Calculated properties

crystal	symmetry	case	functional	result	experiment
rhombohedral BiCl12Cs4Sb	R3m	-	r2SCAN+rVV10	E_f -1.71 eV atom⁻¹	-
Ba2FeVO5	Cmmm	-	r2SCAN+U	mean atomic volume 14.0 A^3/atom	-
monoclinic F5OSn2	C2/m	-	r2SCAN+rVV10	magnetic moment per atom 0.00 μ_B/atom	-
rutile nickel(II) fluoride	P42/mnm	-	r2SCAN+U	mean atomic volume 11.1 A^3/atom	volume = 11.12 Å³/atom (diffraction)
V2MoO6F4	P21	-	r2SCAN+rVV10	E_f -2.55 eV atom⁻¹	-
tetragonal Co2F11Rb4	I4mm	-	r2SCAN+U	mean atomic volume 17.4 A^3/atom	-
Na3UN3	Pm-3m	-	PBE	mass per unit volume 5.82 g/cc; E_hull (compound itself excluded from the hull) 70 meV per atom; cohesion energy 4.14 eV atom⁻¹	-
tetragonal CsLiMn2Sb2	I4mm	-	r2SCAN+rVV10	largest altermagnetic band splitting 0.39 eV; average AM spin splitting 0.113 eV; altermagnetic (AM) stabilisation energy ΔE = min(E_non-AM) − min(EAM) 0.6 meV per magnetic atom	-
monoclinic MoO6Pb2Ta	C2/m	-	r2SCAN+U	mass per unit volume 9.77 g/cc	-
cubic TaTc3	Pm-3m	NSP calculation	r2SCAN	bulk modulus K 281 GPa	-
tetragonal La2Mn2O3S2	I4/mmm	-	r2SCAN	mean atomic volume 16.9 A^3/atom	-
NiCuZn3Sb3	P3m1	-	r2SCAN	E_f -0.08 eV atom⁻¹	-
monoclinic GaGe5Mn6Tm	Cm	-	r2SCAN	E_f -0.28 eV atom⁻¹	-
tetragonal FeO6Sr2Ti	P4/mmm	-	r2SCAN+U	highest magnetic moment on any atom 3.53 Bohr magnetons; Js 0.00 T; magnitude of the spin polarization at the Fermi level 0.0 %; energy advantage of parallel spin alignment over the best alternative arrangement -8 meV per magnetic atom	-
Cs2SrPb	Fm-3m	-	r2SCAN+rVV10	E_f 0.08 eV atom⁻¹	-
hexagonal B4NbSc	P6/mmm	-	r2SCAN	G 243 GPa; Young's modulus 547 GPa	-
rhombohedral RbRuF6 (rubidium hexafluororuthenate(V))	R-3m	-	r2SCAN	mean atomic volume 16.2 A^3/atom	-
CsRbHg3In	R3m	-	r2SCAN	magnetic moment per atom 0.00 μ_B/atom	-
TlAg5Se3	P4/mbm	-	r2SCAN+rVV10	E_f -0.17 eV atom⁻¹	-
monoclinic Cl2ORe	C2/m	-	r2SCAN+rVV10	E_f -1.12 eV atom⁻¹	-
Li2NiIO6	R3	-	r2SCAN+U	mean atomic volume 10.3 A^3/atom	-
GaCl3	C2/m	-	rev-vdW-DF2	E_f -1.22 eV atom⁻¹	formation enthalpy = -525 kJ/mol (298 K, thermochemical tables)
hexagonal BiTeCl (bismuth telluride chloride)	P63mc	-	PBE	mass per unit volume 5.51 g/cc; E_hull (compound itself excluded from the hull) -29 meV per atom; cohesion energy 2.75 eV atom⁻¹	-
CaC2-type LuC2	I4/mmm	-	r2SCAN	E_f -0.31 eV atom⁻¹	formation enthalpy = -117 kJ/mol (298 K)